[r2SCAN meta-GGA] GaTaO4 (Pna2_1, #33): atomic volume = 10.7 Å³ per atom
[r2SCAN+SOC] UReB4(010) surface (Cmmm, #65), 13.9 Å film: work function = 3.16 eV
[HISS] Mo3Cr(110) surface (P4/mmm, #123), 6.5 Å film: calculated bandgap = 0.00 eV
[PET-MAD-S 1.6 (machine-learned potential)] MnP-type PdSn: atomic volume = 19.6 Å³ per atom [experiment: volume = 18.74 Å³/atom (diffraction)]
[rVV10] Sb2Se2Te (R3m, #160), Cu_{Sb} defect (next to 3 Se and 3 Te), 1 in 14: substitution energy E_sub = 1.20 eV
[GGA-PBEsol] Fe3CoPt4Ni6 (Pm, #6): DOS near EF (about ±0.4 eV) = 1.166 states/eV per atom, spin polarisation near the Fermi level = -56.30 %, highest spin magnetic moment among all atomic sites = 2.851 μB, enthalpy of mixing ΔH_mix from the R-3m end members Co2Pt2Ni3 and Fe2Pt2Ni3 = -5.247 meV atom⁻¹
[r2SCAN meta-GGA] Sn4OF6(010) surface (P2_12_12_1, #19), 10.7 Å film: surface energy = 0.13 J/m^2
[HSE06 hybrid DFT] LaGa2Si2 (P-3m1) (remark: doubtful: it includes the strain energy of another functional's geometry): ΔHf = -0.40 eV per atom
[GGA-PBEsol] VMo2CrO6 (R3, #146), W_{Cr} defect, 1 in 4 (remark: doubtful): net spin magnetisation per cell = 0.177 μB, highest spin magnetic moment among all atomic sites = 0.072 μB
[HSE06 hybrid DFT] ZrTi2Sn2S10, 2D sheet: E_vac − E_VBM = 7.09 eV
[HSE06 hybrid DFT] Na4NpO5 (I4/m, #87), Cl_{O} defect (6-fold site), 1 in 15: calculated energy gap between occupied and unoccupied states = 1.344 eV, net spin magnetisation per cell = 4 μB, highest spin magnetic moment among all atomic sites = 2.168 μB
[N12] HfB2, (10-11)-oriented slab, about 15 Å thick, with V for the outermost Hf: DOS near EF (about ±0.2 eV) = 0.222 states/eV per atom
[SCAN] Sr6N2BiSb (Fm-3m, #225): ΔHf = -1.07 eV per atom
[PET-OMat-S (machine-learned potential)] CaCu2Zn3 (P6/mmm, #191), Zn_{Cu} (q = 0) defect, 36-atom cell, from the pure elements: ΔEf = 0.00 eV
[HSE06 hybrid DFT] Ti3Ta2NbRu6 (P4mm, #99), W_{Ta} defect (site 2 of 2), 1 in 4 (remark: doubtful: it includes the strain energy of another functional's geometry): substitution energy E_sub = 1.71 eV
[PBEsol+D3(BJ)] InGaAlSb3 (Amm2, #38), Ge_{Al} defect, 1 in 4: DOS near EF (about ±0.4 eV) = 0.379 states/eV per atom
[r2SCAN+rVV10] HfSn2S6 (P-3m1, #164), Br_{S} defect (site 1 of 3), 1 in 24 (remark: doubtful: it includes the strain energy of another functional's geometry): substitution energy E_sub = 0.18 eV
[DFT-LDA] Fe2CoGe (F-43m, #216), Zr_{Co} defect, 1 in 8 (remark: doubtful): net spin magnetisation per cell = 39.19 μB
[r2SCAN+rVV10] AuCuSeS3(001) surface (P2_1/m, #11), 15.3 Å film: surface energy = 0.43 J/m^2
[GGA-PBEsol] Ca2Ag7Al3 (P2/m), neutral Ca-on-Ag antisite (site 2 of 5), 24-atom cell, from the pure elements: ΔEf = 0.46 eV
[GGA-PBEsol] Zr6CN (P-31c, #163), N_{i} (q = 0) defect, 32-atom cell, from the pure elements: ΔEf = -3.94 eV
[optB86b-vdW] alpha-TiO (C2/m) (remark: doubtful: the average over energy may be far from the value at the Fermi level itself, and can even change the other way): DOS near EF (about ±0.4 eV) = 0.447 states/eV per atom
[PET-OMat-S (machine-learned potential)] TlAgMnSnBr6 (R3, #146): transverse acoustic velocity vT in polycrystalline form = 1.080 km/s, Debye characteristic temperature from elastic data = 114.3 K
[r2SCAN meta-GGA] ZnTiF6 (Fm-3m, #225), Ti_{Zn} (q = 0) defect, 32-atom cell: mean outward displacement of first-shell atoms from the defect site = -0.059 angstrom, maximum displacement of a host atom from its unrelaxed position = 0.059 angstrom
[r2SCAN meta-GGA] Hf2TiRh2NiAl3 (Amm2, #38), Ge_{Al} defect (10-fold site), 1 in 9: unit-cell parameter a = 3.210 angstrom, lattice parameter b = 12.35 angstrom, c = 7.155 angstrom, average of the 2 shortest interatomic distances from the doping site = 2.368 angstrom, ΔV/V (per-atom volumes) = -0.154 %
[optB88-vdW] Hf2SnSSe5 (Cm, #8), Sb_{Se} defect (site 3 of 3), 1 in 30 (remark: doubtful: it includes the strain energy of another functional's geometry): substitution energy E_sub = 1.34 eV
[r2SCAN meta-GGA] AlB2-type VB2(10-11) surface (P6/mmm, #191), 3.9 Å film: calculated bandgap = 0.00 eV [experiment: bulk VB2 (P6/mmm): band gap = 0 eV (a metal, no gap)]
[GGA-PBEsol] AgInSn (F-43m, #216), Ga_{In} defect, 1 in 8 (remark: doubtful): DOS near EF (about ±0.4 eV) = 0.343 states/eV per atom
[HISS] Hf4PdPtNi2Si4 (Pm, #6): harmonic average of the effective mass of holes over crystal directions = 0.476 m₀, G_VRH = 87.44 GPa, VRH Young's modulus = 224.2 GPa, max. Γ phonon freq. (computed cell) = 345.7 cm^-1, enthalpy of mixing ΔH_mix from the R3m end members Hf2PtNiSi2 and Hf2PdNiSi2 = 0.434 meV atom⁻¹, Poisson's ratio (Voigt–Reuss–Hill average) = 0.282
[r2SCAN meta-GGA] Au2Ag7Ga2 (C2/m, #12): DOS near EF (about ±0.4 eV) = 0.254 states/eV per atom
[TM] Zr3AlC2 MAX phase (P6_3/mmc, #194), Cl_{C} defect, 1 in 12: DOS near EF (about ±0.4 eV) = 0.348 states/eV per atom
[HSE06 hybrid DFT] ZrPd7As2 (I4/mmm), (100) surface, 8.1 Å film: DOS near EF (about ±0.2 eV) = 0.340 states/eV per atom